## InBN2 (P-4m2)
DFT (PBEsol) results
bulk modulus B0: 220 GPa

## monoclinic Cd6S3Se2Te (Cm), under uniaxial strain of -1.5% in the [001] direction
Stillinger-Weber (force field) results
ΔE vs. the undeformed cell: 1.503 meV/atom
σ (uniaxial, tension positive): -1.182 GPa

## orthorhombic Nb2CSi (Pmmn)
PET-OMat-S (machine-learned potential) results
enthalpy of formation: -0.32 eV/atom

## InBiFe2O6 (R3)
DFT (PBE) results
enthalpy of formation: -1.29 eV/atom

## orthorhombic Hf2ZrGeO8 (Pmm2)
vdW-DF2 results
remark: doubtful: it includes the strain energy of another functional's geometry
enthalpy of formation: -3.14 eV/atom

## tetragonal CaZnO2 (P-4m2)
SevenNet-0 (machine-learned potential) results
lowest optical-branch frequency at the BZ center (negative for an imaginary mode): 185.6 1/cm

## Mg2SeSO8 (Amm2)
HSE06 hybrid DFT results
calculated E_gap: 5.67 eV

## CaTlBi (F-43m)
DFT (PBEsol) results
Fermi velocity averaged over the Fermi surface: 6.079 10⁵ m/s

## tetragonal Ba2ZrPbO6 (I4/m)
DFT (PBEsol) results
remark: doubtful: the cell is unstable against strain in DFT
bulk modulus B0: 141 GPa

## cubic MoCo3 (Pm-3m)
PET-OMat-S (machine-learned potential) results
Voigt–Reuss–Hill shear modulus: 120.0 GPa
Hill-averaged Young's modulus: 308.4 GPa
C11: 346.6 GPa
C12: 185.4 GPa
C44: 156.7 GPa
Poisson's ratio (Hill): 0.285

## rhombohedral MgZn3SnO6 (R3m), under uniaxial strain of +0.5% in the [1-100] direction
DFT (PBEsol) results
calculated smallest valence-to-conduction band gap at the same k-point: 0.248 eV

## trigonal gallium sesquioxide (P-3m1)
CHGNet 0.3.0 (machine-learned potential) results
remark: doubtful: it relaxed to a cell whose proportions differ from the given one's by over 8%
Voigt–Reuss–Hill shear modulus: 11.73 GPa
Hill-averaged Young's modulus: 32.34 GPa
C11: 196.5 GPa
C12: 156.9 GPa
C13: -0.79 GPa
C33: 9.92 GPa
measured: Ga2O3 (β, C2/m): shear modulus = 88 GPa (Voigt average from measured single-crystal stiffnesses), Young's modulus = 261 GPa (single crystal, thin suspended crystal, nanomechanical resonator)

## CrPCl, 2D slab, uniaxially strained in-plane by +1%, normal to a shortest lattice vector
WC results
maximum local spin moment: 2.352 μB
ΔE vs. the undeformed cell: 0.559 meV/atom
in-plane uniaxial stress (+ tensile, − compressive): 0.515 N/m

## tetragonal Pb2TiMnO6 (P4/mmm)
DFT (PBEsol) results
D_calc: 8.773 g cm⁻³
average nearest-neighbour interatomic distance: 2.070 angstrom
lattice parameter a: 3.884 angstrom
c lattice constant: 7.694 angstrom
⟨dNN⟩ (Pb site, 12-fold coordination): 2.738 angstrom

## rhombohedral ordered AlSe0.5S0.5 (R3m), at 6 GPa
HSE06@PBE results
calculated E_gap: 1.49 eV

## beta-strontium carbodiimide
optB88-vdW results
atomic volume: 17.4 A^3/atom
measured: volume = 17.12 Å³/atom (293 K, diffraction)